DFT results

HSE06 run on kesterite-type Cu2ZnGeTe4, substitutional zirconium on the zinc site (Zr(Zn)), site fraction 1/4 (remark: doubtful: the moment doesn't fit the electron count, so bands are partly filled on this k-mesh) finished: calculated widest gap near the Fermi level = 0.389 eV, calculated gap between filled and empty levels = 0.000 eV, net spin moment of the cell = 0.750 μB, largest spin moment on one atom = 0.436 μB
LDA run on monoclinic WMoS2Te2 in Pm, neutral tungsten-site vacancy (V(W)) (site 1 of 2), 24 atoms per supercell, pure elements as reference (remark: doubtful: it includes the strain energy of another functional's geometry) finished: formation energy = 3.34 eV
PBEsol run on tetragonal Sr2CuFeO3S (1 0 0) surface in P4/nmm, 5.8 Å thick film (remark: doubtful: a reported test of magnetic order or of stability may not show what is said of it) finished: net magnetic moment = 0.54 μB per atom
LDA run on orthorhombic germanous oxide in Imm2 (remark: doubtful) finished: hole mass (harmonic mean over directions) = 1.096 m_e
PBEsol run on hexagonal CaMg3 (10-11) surface in P63/mmc, 11.8 Å thick film finished: work function = 3.49 eV
MACE-MPA-0 (machine-learned potential) run on trigonal SnZrNb2S8 in P3m1, neutral sulfur-on-tin antisite (S(Sn)), 48 atoms per supercell, pure elements as reference (remark: doubtful: it includes the strain energy of another functional's geometry) finished: formation energy = 2.88 eV
PBEsol run on tetragonal Rb2PdH4 (1 0 0) surface in P42/mnm, 8.7 Å thick film finished: surface energy = 0.20 J/m²
r²SCAN run on trigonal InSnVBr6 in P312 finished: lattice constant a = 7.108 Å, lattice constant c = 6.968 Å
PBEsol run on hexagonal Nb4AuZnC2 in P-6m2, neutral zinc-site vacancy (V(Zn)), 32-atom host supercell finished: density of states within about 0.4 eV of the Fermi level = 0.536 states/eV per atom
r²SCAN run on orthorhombic Ru3Co2Cu (0 1 0) surface in Amm2, 7.9 Å thick film finished: density of states within about 0.2 eV of the Fermi level = 0.949 states/eV per atom, spin polarisation near the Fermi level = -1.84 %, largest spin moment on one atom = 2.093 μB
PBEsol run on CeAl in Cmcm finished: density of states within about 0.2 eV of the Fermi level = 2.630 states/eV per atom, spin polarisation near the Fermi level = 42.27 %, largest spin moment on one atom = 0.477 μB [experiment: ordered moment = 1.72 μB (for Ce, by neutron scattering, on a polycrystal)]
r²SCAN run on tetragonal ditantalum silicide in I4/mcm, substitutional nickel on the tantalum site (Ni(Ta)), site fraction 1/16 finished: substitution energy = 1.38 eV